[r2SCAN+D3(BJ)] TiTaSi4 (Amm2), neutral Si vacancy (site 1 of 4), 30-atom cell, from the pure elements (remark: doubtful: it includes the strain energy of another functional's geometry): formation enthalpy = -0.47 eV
[revPBE] ScTaO4 (Cmc2_1) (remark: doubtful): directional harmonic mean hole mass ⟨1/m_h*⟩⁻¹ = 1.528 m_e
[r2SCAN+D3(BJ)-ATM] TiMoSi (Ima2), Ge_Si, site fraction 1/8 (remark: doubtful: it includes the strain energy of another functional's geometry): ΔE_sub = 0.75 eV
[r2SCAN] Na5LiC6 (Imm2): average volume per atom = 16.7 A^3/atom
[r2SCAN] MgZnO2 (Pmc21), Ag substituting for Mg, 1 in 8: total spin magnetic moment of the cell = 1 μB, largest local magnetic moment (spin contribution) = 0.318 μB
[optB88-vdW] Hf3Se5S, sheet: CBM depth below vacuum = 5.10 eV
[PET-OMAD-S (machine-learned potential)] Ru7Rh3 (P-6m2): B_0 = 317 GPa
[r2SCAN] tohdite (HAl5O8), Zn_Al (site 1 of 3), site fraction 1/10: total spin magnetic moment of the cell = 1 μB, largest local magnetic moment (spin contribution) = 0.227 μB
[PW91] AlB3N4 (Cm), Si_N (site 5 of 8), 12.5% Si doping: calculated E_LUMO − E_HOMO = 0.000 eV
[LDA] BiOBr (Pnma): CBM effective mass = 0.57 m_e
[HSE06@PBE] stishovite (SiO2): calculated minimum direct band gap = 7.534 eV; vs measured: optical gap = 8.75 eV (single crystal, 290 K, optical absorption threshold)
[LDA] Mn3Co3Si2 (R-3m) (remark: doubtful): DOS near E_F (about ±0.4 eV) = 1.242 states/eV per atom, near-E_F spin polarization = 20.27 %, largest local magnetic moment (spin contribution) = 2.632 μB
[SCAN] CsNaCl2 (11-20) (R-3m), 11.1 Å thick (remark: doubtful: it includes the strain energy of another functional's geometry): surface energy γ = 0.21 J/m²
[PBEsol] Mg2CdZnS2O2 (Pm): average volume per atom = 16.9 A^3/atom
[PBEsol] ScAlP2 (11-20) (P3m1), 6.0 Å thick: calculated electronic band gap = 1.08 eV
[PBEsol] ZnCl2 (1 0 0) (Pna2_1), 12.8 Å thick: surface energy γ = 0.30 J/m²
[BLYP+D3] GaAl4Sb5 (R3m) (remark: doubtful: it includes the strain energy of another functional's geometry): formation energy from the elements = -0.37 eV atom⁻¹
[PBE] Sc2TaNbO8 (Cm): formation energy from the elements = -3.04 eV atom⁻¹
[LDA] Ba2OI2 (Ibam), V_O×, 30 atoms per supercell (remark: doubtful: the moment doesn't fit the electron count, so bands are partly filled on this k-mesh): total spin magnetic moment of the cell = 0.957 μB, largest local magnetic moment (spin contribution) = 0.023 μB
[PBE] SiWO4 (1 0 0) (Cmmm), 6.4 Å thick: ionization potential (IP) = 4.89 eV
[LDA] Si4Ge3C (P-43m): DOS near E_F (about ±0.4 eV) = 0.080 states/eV per atom, energy of mixing ΔE_mix (reference states: SiC and SiGe, both in space group F-43m) = 265.3 meV/atom
[PET-OMat-S (machine-learned potential)] ScIn3N4 (Pm-3m), Sc_i×, pure-element reservoirs, 32-atom supercell: formation enthalpy = 4.22 eV
[revPBE] CdPbSSe (11-20) (R3m), 8.1 Å thick: CBM depth below vacuum = 3.43 eV
[PBE+D3(BJ)] AsI3 (P-31m), sheet, 2-layer: energy of cleavage = 0.22 J/m²